First-principles data

Pd2Cu (P6_3/mmc) was studied in DFT (r2SCAN), where its volume equals 13.9 Å³/atom.

CuTi8Sn7F48 (P4/m) was studied in DFT (r2SCAN), where its net moment equals 0.00 μB/atom.

Within DFT (r2SCAN), a (120)-oriented Nd7VO4Se8 surface (Pbam) (remark: perhaps lowered by a distortion) is found to have a surface energy of 0.72 J/m2.

CuBe2P2N5 (C222_1) was studied in DFT (r2SCAN), where its electronic permittivity by r2SCAN equals 5.23.

Pd3Cu (P-3m1) was studied in DFT (r2SCAN), where its density equals 11.21 g/cm³, its energy above competing phases equals 15 meV/atom, its cohesive energy equals 4.10 eV/atom and its states at Fermi level equals 1.07 per eV per atom.

a (11-21)-oriented langasite-type La3Zn3Ge2SbO14 surface was studied in DFT (r2SCAN), where its surface energy equals 1.03 J/m2.

Zn2(NH2)F3 (Pmmn) was studied in hybrid DFT (HSE06), where its calculated band gap equals 5.11 eV.

Within DFT (r2SCAN), the neutral O vacancy in NiIrO4 (Cmmm) is found to have a change of the net moment by a vacancy of 1.89 μB.

brannerite-type magnesium metavanadate was studied in DFT (r2SCAN), where its volume equals 11.2 Å³/atom. Experiment gives MgV2O6 (C2/m) a volume of 11.28 Å³/atom (diffraction).

CuSc5Hf2Ta8O32 (P2) was studied in hybrid DFT (HSE06), where its energy of formation equals -3.18 eV/atom.

MgVOsIr (F-43m) (compare: mixture) was studied in RPBE, where its volume in RPBE equals 14.46 Å³ per atom and its formation energy in RPBE equals -0.265 eV per atom.

a (10-10)-oriented Ru2PtSn6 surface (P-3m1) was studied in DFT (r2SCAN), where its surface energy equals 0.94 J/m2.

CuVS3 (Pnma) (element: S, hole: whole) was studied in r2SCAN, with a whole hole, where its first inflection of the S K edge with a whole hole equals 2469.1 eV, its first peak of the S K edge with a whole hole equals 2471.2 eV, its cross-section at the first peak of the S K edge with a whole hole equals 0.107 Mb and its tallest peak of the S K edge with a whole hole equals 2479.4 eV.

Hf2ZrCN2 (P4/nmm) was studied in DFT (r2SCAN), where its volume equals 12.1 Å³/atom.

Sm2Ru2Sn (C2/c) was studied in DFT (r2SCAN), where its shear modulus equals 38 GPa and its Young's modulus equals 101 GPa.

Within DFT (r2SCAN), TaW4Sn (I4/mmm) is found to have a volume of 17.8 Å³/atom.

Within DFT (r2SCAN), BaSrZrO4 (P-42_1m) is found to have a density of 5.56 g/cm³, an energy above competing phases of 31 meV/atom and a cohesive energy of 6.36 eV/atom.

a (0001)-oriented Li2Mg3Ni surface (P-3m1) (without spin polarization) was studied in DFT (r2SCAN), where its surface energy equals 0.73 J/m2.

Within DFT (r2SCAN), Mn3Bi (Pmmn) is found to have a volume of 20.9 Å³/atom.

Within DFT (r2SCAN), cubic inverse perovskite Ca3GeO is found to have a density of 3.33 g/cm³ and a cohesive energy of 4.34 eV/atom.

CoAl3O6 (R-3c) was studied in r2SCAN+U, where its net moment equals 0.00 μB/atom.

TiZnGa2 (P4_2/mmc) was studied in DFT (r2SCAN), where its shear modulus equals 78 GPa and its Young's modulus equals 191 GPa.

CdAl3PbAs5 (P1) was studied in DFT (r2SCAN), where its net moment equals 0.00 μB/atom.

a (110)-oriented Bi3Ga5O12 surface (Ia-3d) was studied in DFT (r2SCAN), where its surface energy equals 1.28 J/m2.

a (0001)-oriented Ti13Sn8N7 surface (R-3m) was studied in DFT (r2SCAN) (remark: on the second side of (0001), next to Sn), where its barrier to splitting gaseous H2O in r2SCAN equals 1.25 eV, its barrier to splitting adsorbed H2O in r2SCAN equals 1.35 eV, its transition-state energy for splitting H2O in r2SCAN equals 1.25 eV and its energy of H2O's fragments side by side in r2SCAN equals 0.71 eV.

Within a fit to the RPA's screening (on r2SCAN's bands), SrGa2(SeO3)4 (P-1) is found to have an inverse range of the screening of 1.35 Å⁻¹.

Within DFT (r2SCAN), BaMg5Ge3 (Cmcm) is found to have a bulk modulus of 48 GPa.

Within r2SCANh, Ni7MnO8 (Fm-3m) is found to have a calculated band gap of 2.59 eV.

InPF6 (R-3) was studied in DFT (r2SCAN), where its bulk modulus equals 19 GPa.

a (120)-oriented BeSiAs2 surface (Pna2_1) was studied in DFT (r2SCAN) (remark: perhaps lowered by a distortion), where its surface energy equals 0.84 J/m2.

Within DFT (r2SCAN), Hf2Zr2TiC3N2 (C2/m) is found to have a lowest plasma frequency of any direction of 4.95 eV, a highest plasma frequency of any direction of 5.91 eV, a plasma frequency along a of 5.06 eV, a plasma frequency along b of 5.91 eV, a plasma frequency along c of 4.95 eV and a root-mean-square Fermi velocity of 7.47 10⁵ m/s.

a (110)-oriented WRu2Ir surface (Cmcm) was studied in DFT (r2SCAN), where its surface energy equals 2.94 J/m2.